DFT results

When BeZn3SeTeS2 (space group Pmm2) is calculated with PET-OMat-S (machine-learned potential) (remark: without LO-TO splitting), the highest-frequency Γ mode without LO–TO splitting is 483 cm-1.

When Ti2Ni (space group I4/mmm, no. 139) (on the lattice of Ti2Pd) is calculated with PBEsol, the lowest optical-branch frequency at the BZ center (negative for an imaginary mode) is 142.6 cm-1.

We ran HSE06 on Pb3Sb2S4Te2 (space group R-3m, no. 166) and found that its calculated minimum vertical band gap is 0.604 eV and its hole effective mass (harmonic mean over directions) is 0.141 m_0.

We ran r2SCAN on zincblende gallium mononitride (-2.4% biaxial strain in the (001) plane, other dimensions held) and found that its elastic strain energy is 19.45 meV/atom and its average in-plane stress (σ_xx + σ_yy)/2 (tensile > 0) is -11.56 GPa.

When Bi3SbO2Se4 (space group Cm, no. 8) is calculated with r2SCAN0+SOC (remark: doubtful: it includes the strain energy of another functional's geometry), the mixing enthalpy with respect to Cmc21 Bi2OSe2 and Cmc21 Sb2OSe2 is -21.71 meV/atom.

We ran PET-OMat-S (machine-learned potential) on ordered In0.2Al0.8Sb (space group R3m, no. 160) and found that its cell volume per atom is 31.4 Å³ per atom.

When AgCuHgPbTe4 (space group I-4, no. 82) is calculated with PET-OMat-S (machine-learned potential), the cell volume per atom is 33.9 Å³ per atom.

We ran rev-vdW-DF2 on Al4PAs2Sb (space group Pmm2, no. 25) and found that its calculated minimum vertical band gap is 0.790 eV.

We ran HSE06 on LaPbO2Cl (space group P21/m, no. 11) and found that its cell volume per atom is 22.9 Å³ per atom.

When TaAlN (space group P4/nmm, no. 129) is calculated with PBEsol (remark: without LO-TO splitting), the highest-frequency Γ mode without LO–TO splitting is 635 cm-1.

When Li2CdSnS4 (space group I-42m, no. 121) (+1.5% biaxial strain in the (001) plane) is calculated with r2SCAN, the lowest optical-branch frequency at the BZ center (negative for an imaginary mode) is 72.68 cm-1, the mean electronic dielectric constant ε_∞ is 4.730, the static refractive index n(0) averaged over directions is 2.175 and the extraordinary minus ordinary refractive index is -0.101.

When Nb5Al3 (space group Cmmm, no. 65) is calculated with PBEsol, the density of states within about 0.2 eV of the Fermi energy is 0.633 states/eV per atom, the Hill-averaged shear modulus G_H is 65.57 GPa, the Young's modulus (Voigt–Reuss–Hill average) is 173.1 GPa, the Poisson's ratio (Voigt–Reuss–Hill average) is 0.320, the longitudinal sound speed in the polycrystalline material is 6.051 km s⁻¹ and the v_t (polycrystal) is 3.115 km s⁻¹.

When ZnAl2SnO6 (space group R3, no. 146) is calculated with rigid-ion Morse (force field), the lowest optical-branch frequency at the BZ center (negative for an imaginary mode) is 175.8 cm-1.

We ran SevenNet-l3i5 (machine-learned potential) on wadsleyite (Mg2SiO4) (space group Imma) (remark: without LO-TO splitting) and found that its highest-frequency Γ mode without LO–TO splitting is 904 cm-1. Experiment gives Mg2SiO4 (Fd-3m) a highest zone-centre phonon of 834 cm⁻¹ (Raman).

We ran PBEsol on BaSrCa2O2Te2 (space group P3m1) and found that its calculated minimum vertical band gap is 1.769 eV.

We ran r2SCAN+D3(BJ) on KLu2NbO6 (space group C2/m, no. 12) and found that its mean electronic dielectric constant ε_∞ is 3.926 and its static refractive index n(0) averaged over directions is 1.981.